First-principles data

- PdPtSi2 [Cc], under biaxial strain of +1% in the (010) plane: PBE volume 15.4 Å³/atom
- YAgOS [I-4m2], at 4 GPa: PET-MAD-S 1.6 (machine-learned potential) volume 17.2 Å³/atom
- Au2Na [Fd-3m], 2.5 GPa: MACE-MPA-0 (machine-learned potential) volume 20.3 Å³/atom; vs measured: Au2Na (Fd-3m) at ambient pressure: volume 20.16 Å³/atom (diffraction)
- ordered Cd0.5Hg0.5S0.5Se0.5 [P3m1], -1.6% strain applied along the [0001] axis: PBEsol volume 26.7 Å³/atom
- Al2ScSb3 [P-6m2]: PET-OMAD-S (machine-learned potential) volume 23.5 Å³/atom
- spinel MgIn2O4 [Fd-3m]: PBE volume 13.2 Å³/atom
- V3MoSe8 [C2/m], under biaxial strain of -2.4% in the (001) plane: PBEsol volume 17.8 Å³/atom
- ordered Sn0.4Si0.6 [Imm2]: GFN1-xTB (tight binding) volume 25.7 Å³/atom
- rock-salt TiN, +1.5% strain applied along the [111] axis: PET-OMAD-S (machine-learned potential) volume 9.3 Å³/atom; vs measured: unstrained TiN (Fm-3m): volume 9.49 Å³/atom (diffraction)
- marcasite-type NiAs2: PET-MAD-S 1.6 (machine-learned potential) volume 16.3 Å³/atom; vs measured: volume 16.29 Å³/atom (diffraction)
- TlCuO2 [P63/mmc]: PBE volume 16.1 Å³/atom
- AgSc2NaO4 [C2/m]: PBE volume 12.6 Å³/atom
- HfZrCN [Cm], under biaxial strain of +3% in the (010) plane: PBE volume 12.9 Å³/atom
- WVN2 [Pmm2], -2.4% strain applied along the [001] axis: r2SCAN volume 9.3 Å³/atom
- Pb6S5Se [C2/m], 2 GPa: PBEsol volume 25.3 Å³/atom
- InGa2AlSb4 [Pmm2]: PET-OMat-S (machine-learned potential) volume 31.6 Å³/atom
- AlScGaInO6 [Cm], 2.5 GPa: PET-MAD-S 1.6 (machine-learned potential) volume 11.6 Å³/atom
- NiTiSi4 [Amm2], 2.5 GPa: MACE-MPA-0 (machine-learned potential) volume 12.8 Å³/atom
- Pd2GeIn [C222]: PET-MAD-S 1.6 (machine-learned potential) volume 17.3 Å³/atom
- CuPt-ordered In0.5Al0.5P: PET-MAD-S 1.6 (machine-learned potential) volume 23.0 Å³/atom
- SnZrPb2Se6 [Cm]: PBEsol volume 31.3 Å³/atom
- CuLi2O2 [C2/c], -1% strain applied along the [100] axis: SevenNet-0 (machine-learned potential) volume 10.7 Å³/atom; vs measured: unstrained CuLi2O2 (Immm): volume 9.62 Å³/atom (diffraction)
- hexagonal-diamond Ge [P63/mmc]: PBEsol volume 23.1 Å³/atom; vs measured: Ge (Fd-3m): volume 22.64 Å³/atom (298 K, diffraction)
- rock-salt AlN: LDA volume 8.0 Å³/atom; vs measured: AlN (P63mc): volume 10.43 Å³/atom (diffraction)